Within DFT (LDA), lautite (CuAsS) [#62] (biaxially strained by +0.5% in the (010) plane) is found to have an atomic volume of 18.6 Å3/atom. In experiments on unstrained CuAsS (Pnma), the volume is 19.35 Å³/atom (298 K, diffraction).